First-principles data

formula, symmetry, case, method, result, observed
SrMgGe, Pnma, -, DFT-r2SCAN, incompressibility 44 GPa, -
Cs2NaTa2As4O12Cl, Fd-3, -, DFT-r2SCAN, ρ 4.41 g cm⁻³; decomposition energy ΔEd (compound minus competing phases) 85 meV atom⁻¹; cohesive energy Ec 4.99 eV/atom, -
Ba3Ta4O12, P4/mmm, -, DFT-r2SCAN, G 114 GPa; Young modulus 289 GPa, -
Ti8W17Al7, Fm-3m, (111)-oriented surface, DFT-r2SCAN, surface energy σ 2.45 J/m^2, -
CaSnTeO6, P312, -, DFT-r2SCAN, heat of formation -1.95 eV/atom, -
monoclinic WP2, -, -, r²SCANh, calculated electronic band gap 0.00 eV, "WP2 (Cmc21): band gap = 0 eV (a metal, no gap)"
Y2ScO4, Cmc2_1, V(O)[0] defect, DFT-r2SCAN, net moment change per monovacancy (ΔM_vac) 0.00 μB, -
VMn4Co14, P-1, -, DFT-r2SCAN, highest magnetic moment on any atom 3.41 μB; volume magnetization μ0M 2.05 T; Fermi-level spin polarization magnitude 48 %; min(E_non-FM) − EFM 66 meV per magnetic atom, -